First-principles data

MoRu11 (R32) by revTPSS -> density of states within about 0.4 eV of the Fermi level 0.895 states/eV per atom
Mo3WHf2N6 (P3m1), -0.8% uniaxial strain parallel to [0001] by r2SCAN+rVV10 -> density of states within about 0.4 eV of the Fermi level 0.388 states/eV per atom
Zr3Hf3SiC2N3 (Cm) by MS2 -> density of states within about 0.4 eV of the Fermi level 0.267 states/eV per atom
Co2RhNiP2 (P-62m), +2% uniaxial strain along [0001] by DFT-PBE (remark: doubtful) -> density of states within about 0.4 eV of the Fermi level 0.793 states/eV per atom, spin polarisation near the Fermi level -51.03 %
HgCd5Te6 (C2/m), pressure: 3 GPa by DFT-PBE (remark: doubtful) -> density of states within about 0.4 eV of the Fermi level 0.280 states/eV per atom
Ti4CN3 (Pmmm), pressure: 6 GPa by DFT (r2SCAN) -> density of states within about 0.4 eV of the Fermi level 0.351 states/eV per atom
Sn4Ni3Co3S4 (Cm), biaxial ε∥ = -0.8%, (001) plane by DFT-PBEsol -> density of states within about 0.4 eV of the Fermi level 0.623 states/eV per atom, energy relative to the unstrained cell 1.105 meV/atom, mean in-plane stress, positive in tension -1.483 GPa
L10 PdCo, in the ferromagnetic phase by DFT-PBE -> density of states within about 0.4 eV of the Fermi level 1.247 states/eV per atom, spin polarisation near the Fermi level -74.22 %, largest spin moment on one atom 1.927 μB; vs expt.: PdCo (alloy, Fm-3m): ordered moment = 2 μB (for Co, neutron diffuse scattering)
CoNi3Cu8 (Pm-3m) by DFT-PBEsol -> density of states within about 0.4 eV of the Fermi level 0.864 states/eV per atom, spin polarisation near the Fermi level -26.83 %, largest spin moment on one atom 1.399 μB
Sn4GeSi7 (Cm), +1% uniaxial strain along [010] by DFT (LDA) -> density of states within about 0.4 eV of the Fermi level 0.107 states/eV per atom, energy relative to the unstrained cell 0.655 meV/atom, uniaxial stress, positive in tension 0.979 GPa
La2Ni7 (R-3m) by DFT-PBEsol -> density of states within about 0.4 eV of the Fermi level 0.917 states/eV per atom
Pb2Mn2Ca (I4/mmm), ferromagnetic (001) planes stacked antiferromagnetically by DFT-PBE -> density of states within about 0.4 eV of the Fermi level 0.749 states/eV per atom, largest spin moment on one atom 3.632 μB, energy relative to the ferromagnetic start -24.12 meV per Mn atom
VTiO4 (Pnc2) by DFT (LDA) -> density of states within about 0.4 eV of the Fermi level 0.437 states/eV per atom, spin polarisation near the Fermi level 88.55 %, largest spin moment on one atom 0.919 μB
CuCa2 (Pnma), +1.2% uniaxial strain parallel to [100] by DFT-PBEsol -> density of states within about 0.4 eV of the Fermi level 0.775 states/eV per atom, energy relative to the unstrained cell 0.321 meV/atom
Te (Pm-3m), initial space group: Pmma by DFT (LDA) -> density of states within about 0.4 eV of the Fermi level 0.580 states/eV per atom
Ta3AlC2 (P63/mmc), +1.2% biaxial strain in the (10-10) plane by DFT (r2SCAN) -> density of states within about 0.4 eV of the Fermi level 0.176 states/eV per atom, energy relative to the unstrained cell 5.688 meV/atom, mean in-plane stress, positive in tension 5.720 GPa